First-principles data

Task: estimate the hybrid DFT (HSE06) result for Sr2MgO2Cl2 [I4/mmm].
Answer: volume 18.1 Å³/atom

Q: What does HSEsol give for K2Cu2TiS4 [P4_2/mcm]?
A: The volume is 21.4 Å³/atom.

Task: estimate the DFT (r2SCAN) result for TlSr(NO2)3 [Cm].
Answer: volume 16.5 Å³/atom

Task: estimate the DFT (r2SCAN) result for Ti3Co3BP2 [P-62m].
Answer: volume 11.6 Å³/atom

Task: estimate the r2SCAN+rVV10 result for KPdBr3 [Pnma].
Answer: volume 27.0 Å³/atom

Q: What does DFT (r2SCAN) give for CaAg3Ga2 [Imma]?
A: The volume is 19.8 Å³/atom.

Q: What does r2SCAN+U give for Mn2Cr3O10 [P4_2/mnm]?
A: The volume is 9.4 Å³/atom.

Q: What does DFT (PBE) give for Li13Mg2Si3 [P6/mmm]?
A: The volume is 15.8 Å³/atom.

As measured, K2BeF4 (Pnma) has a volume of 14.41 Å³/atom (diffraction).
Task: estimate the r2SCAN+rVV10 result for K2BeF4 [Fd-3m].
Answer: volume 14.3 Å³/atom

Q: What does r2SCAN+rVV10 give for Tl2PbF4 [P4/nmm]?
A: The volume is 18.4 Å³/atom.

Task: estimate the DFT (r2SCAN) result for KCaSb [P4/nmm].
Answer: volume 39.1 Å³/atom

Q: What does r2SCAN+U give for CoMn2ReO6 [P1]?
A: The volume is 11.0 Å³/atom.

When La2Ti2O7 (P21) is measured, the volume is 12.65 Å³/atom (diffraction).
Task: estimate the r2SCAN+U result for La2Ti2O7 [I4/mmm].
Answer: volume 13.8 Å³/atom

Q: What does DFT (PBE) give for Mn2O3Br [R-3m]?
A: The volume is 13.6 Å³/atom.

Task: estimate the DFT (r2SCAN) result for LuPtAs [P6_3/mmc].
Answer: volume 19.3 Å³/atom

Q: What does HSEsol give for NaAlSiS4 [I-4]?
A: The volume is 23.2 Å³/atom.

Measurements on Si (Fd-3m) find a volume of 20.02 Å³/atom (diffraction).
Q: What does DFT (PBE) give for BT8 Si?
A: The volume is 18.2 Å³/atom.

Q: What does hybrid DFT (HSE06) give for K3BiF6 [R3]?
A: The volume is 20.4 Å³/atom.

Q: What does DFT (r2SCAN) give for VTc3Ru2Rh2 [Pmm2]?
A: The volume is 13.7 Å³/atom.

Task: estimate the DFT (r2SCAN) result for K2FeN2 [Ibam].
Answer: volume 16.9 Å³/atom

Task: estimate the r2SCAN+U result for CoMnF6 [C2].
Answer: volume 12.2 Å³/atom

When Cr2Se3 (R-3) is measured, the volume is 19.49 Å³/atom (diffraction).
Task: estimate the DFT (r2SCAN) result for rhombohedral Cr2Se3.
Answer: volume 20.5 Å³/atom

Q: What does r2SCANh give for NaLiGeF6 [P312]?
A: The volume is 11.7 Å³/atom.

Task: estimate the DFT (r2SCAN) result for TiVMn [Imma].
Answer: volume 14.4 Å³/atom

Q: What does DFT (PBE) give for Cs2Te [Pnma]?
A: The volume is 54.8 Å³/atom.

Q: What does r2SCAN+rVV10 give for Nb2CCl2 [R-3m]?
A: The volume is 15.9 Å³/atom.

Q: What does DFT (PBE) give for Fe2O2(CO3) [Cc]?
A: The volume is 11.6 Å³/atom.

Q: What does r2SCAN+rVV10 give for Sc(OH)2Br [P-1]?
A: The volume is 12.3 Å³/atom.

Task: estimate the DFT (r2SCAN) result for Na2MnS6 [R-3].
Answer: volume 20.0 Å³/atom

Q: What does DFT (r2SCAN) give for Rb2Pd3Te4 [Fmmm]?
A: The volume is 32.2 Å³/atom.

Q: What does DFT (r2SCAN) give for MgFe2Al5 [Pnnm]?
A: The volume is 16.0 Å³/atom.

Task: estimate the DFT (r2SCAN) result for Na6ZnS4 [P6_3mc].
Answer: volume 21.4 Å³/atom